DFT results

compound & symmetry & case & functional & remark & result & observed \\
\hline
orthorhombic Pt2B & #70 & (010) face, 10.7 Å film & HSE06 hybrid DFT & - & density of states within about 0.2 eV of the Fermi energy 0.261 states/eV per atom & - \\
orthorhombic ordered PbS0.75Se0.25 & #47 & point defect As_{Se}, 1 in 4 & r2SCAN+rVV10 & - & calculated width of the largest electronic gap close to EF 0.427 eV; calculated HOMO-LUMO gap 0.000 eV & - \\
PtPd3Ga4 & R3 & In substituting for Ga (next to 6 Ga, 6 Pd and 1 Pt), 1 in 16 & HSE06 hybrid DFT & - & ΔE_sub 0.52 eV & - \\
ScVP2O8 & C2/m & neutral O vacancy (site 3 of 3), 36-atom cell, from the pure elements & r2SCAN meta-GGA & - & formation energy E_f 5.47 eV & - \\
monoclinic GaCrSe3 & #11 & ultrathin sheet, 1 layer & HSE06 hybrid DFT & - & net magnetic moment μ 0.60 μ_B/atom & - \\
hexagonal V3Ag2S6Se & #189 & (10-10) face, 14.1 Å film & r2SCAN meta-GGA & - & γ_surf 0.98 J/m2 & - \\
tetragonal Mo4VTa5 & #123 & (110) face, 9.0 Å film & vdW-DF3-opt2 & - & density of states within about 0.2 eV of the Fermi energy 0.958 states/eV per atom & - \\
rhombohedral W3IrZrHf & #160 & - & optB88-vdW & - & density of states within about 0.4 eV of the Fermi energy 0.810 states/eV per atom & - \\
tetragonal Al2ZnSc3 & #123 & point defect Li_{Zn}, 1 in 4 & r2SCAN+D3(BJ)-ATM+SOC & - & density of states within about 0.4 eV of the Fermi energy 0.537 states/eV per atom & - \\
orthorhombic RhNbP & #62 & - & DFT (PBEsol) & - & density of states within about 0.4 eV of the Fermi energy 0.633 states/eV per atom & - \\
orthorhombic copper germanium selenide & - & - & r2SCAN meta-GGA & - & cell length a 3.984 angstrom; unit-cell edge length b 11.73 angstrom; cell length c 5.540 angstrom & a = 11.854, b = 3.954, c = 5.489 Å (polycrystal, 295 K, powder X-ray diffraction, on the paper's own axes) \\
rhombohedral ordered AlP0.5As0.5 & #160 & neutral point defect As_{P} (site 3 of 4), 48-atom cell, from the pure elements & r2SCAN meta-GGA & - & formation energy E_f 0.21 eV & - \\
Ge2Sb4STe7 & Cm & neutral Te vacancy (site 5 of 7), 42-atom cell, from the pure elements & r2SCAN+rVV10 & - & formation energy E_f 1.26 eV & - \\
hexagonal MoW3Se4Te4 & #187 & - & HSE06 hybrid DFT & - & calculated width of the largest electronic gap close to EF 0.849 eV; calculated HOMO-LUMO gap 0.849 eV & - \\
monoclinic ZrIn2F6 & #12 & (010) face, 3.9 Å film & HSE06 hybrid DFT & - & ionization potential (IP) 7.55 eV & - \\
hexagonal CuNi & #194 & (10-10) face, 6.4 Å film & r2SCAN meta-GGA & - & net magnetic moment μ 0.29 μ_B/atom & - \\
tetragonal GaNi6Fe & #123 & neutral point defect V_{Ni} (next to 4 Ga and 8 Ni), 32-atom cell & r2SCAN meta-GGA & - & average outward displacement of the defect's nearest neighbors -0.020 angstrom; largest displacement of a host atom 0.057 angstrom & - \\
tetragonal VZr4CN4 & #107 & (110) face, 6.8 Å film & HSE06 hybrid DFT & - & workfunction 2.44 eV & - \\
cubic PoSe3 & #229 & (001) face, 17.6 Å film & r2SCAN meta-GGA & - & density of states within about 0.2 eV of the Fermi energy 0.573 states/eV per atom & - \\
ZnAlGaSiAs4 & I-4 & - & DFT (PBEsol) & - & reciprocal of the direction-averaged inverse hole effective mass 0.170 m_0; G_Hill 42.40 GPa; E_VRH 106.5 GPa; Γ-point frequency of the computational cell's topmost phonon branch 382.6 cm⁻¹; enthalpy of mixing ΔH_mix from the I-42m end members ZnGa2SiAs4 and ZnAl2SiAs4 1.151 meV/atom; VRH Poisson's ratio 0.257 & - \\
tetragonal TaY4N5 & #79 & - & DFT (PBEsol) & - & V/N 13.3 Å3/atom & - \\
CaAuAgIn & F-43m & (110) surface, 7.3 Å film & DFT (PBEsol) & - & workfunction 3.59 eV & - \\
monoclinic ordered In0.5Al0.5Sb & #6 & point defect Sn_{In} (site 3 of 3), 1 in 12 & DFT (PBEsol) & doubtful & ΔE_sub 0.61 eV & - \\
tetragonal AuNb8 & #139 & (110) face, 20.5 Å film & DFT-LDA & - & density of states within about 0.2 eV of the Fermi energy 1.046 states/eV per atom & - \\